In the lab, Sr3Cu2Sc2O5S2 (I4/mmm) shows a volume of 15.42 Å³/atom (diffraction). rev-vdW-DF2 predicts that Sr₃Cu₂Sc₂O₅S₂ [I4/mmm] has a volume of 15.3 Å³/atom.
When LuIr (Pm-3m) is measured, the volume is 18.46 Å³/atom (diffraction). r²SCAN gives B2 LuIr [Pm3̄m] a volume of 18.8 Å³/atom.